PBEsol run on indium(II) telluride, nanosheet, on the lattice of InSe finished: computed Eg^dir = 1.731 eV
HSE06@PBE run on orthorhombic SnSi2O6 (C222, orthorhombic), +2.4% uniaxial strain along [010], other dimensions held finished: computed Eg^dir = 5.040 eV
HSE03 run on cubic perovskite PbSnO3 (Pm-3m) finished: computed Eg^dir = 3.950 eV; vs lab value: PbSnO3 (Fd-3m): band gap 2.8 eV (powder, UV-vis diffuse reflectance)
HSE06@PBE run on cubic calcium monosulfide (Fm-3m, cubic), on the lattice of CaSe finished: computed Eg^dir = 4.591 eV; vs lab value: unstrained CaS (Fm-3m): smallest direct gap 5.3 eV
r2SCAN+D3(BJ) run on CsPbI3 (Pm-3m), on the lattice of CsPbBr3 finished: computed Eg^dir = 0.690 eV
GLLB-SC run on delafossite CuRhO2 (R-3m), -0.8% uniaxial strain along [1-100] finished: computed Eg^dir = 1.966 eV
LDA run on Ba2CaTeO6 (I4/m) (remark: doubtful) finished: computed Eg^dir = 3.575 eV
HSE06 run on hexagonal Lu2InGaSe6 (P-6m2, hexagonal), on the lattice of Sc2InGaSe6 finished: computed Eg^dir = 0.302 eV
rSCAN run on W2Mo2S3Se5 (P3m1), +1.5% biaxial strain in the (0001) plane finished: computed Eg^dir = 0.997 eV
PBE run on cubic thallium tantalum selenide (I-43m, cubic) finished: computed Eg^dir = 2.246 eV
r2SCAN run on alpha-PbO2-type titanium(IV) oxide, -1% uniaxial strain along [010] finished: computed Eg^dir = 3.044 eV; vs lab value: unstrained TiO2 (anatase, I41/amd): smallest direct gap 3.5 eV
HSE06@PBE run on trigonal ordered In0.5Ga0.5N (P3m1, trigonal) finished: computed Eg^dir = 1.474 eV; vs lab value: In0.5Ga0.5N (alloy, wurtzite, P63mc): band gap 1.75 eV (film, 295 K, optical absorption)
r2SCAN run on cubic Cd2SnSiO6 (Fm-3m, cubic) finished: computed Eg^dir = 0.847 eV
LDA run on trigonal ordered ZnS0.5Se0.5 (P3m1, trigonal) finished: computed Eg^dir = 1.342 eV
WC run on Hf2ZrTiO8 (P-4m2) finished: computed Eg^dir = 2.270 eV
PBE0 run on 1T-hafnium(IV) sulfide, -1.5% biaxial strain in the (0001) plane finished: computed Eg^dir = 3.313 eV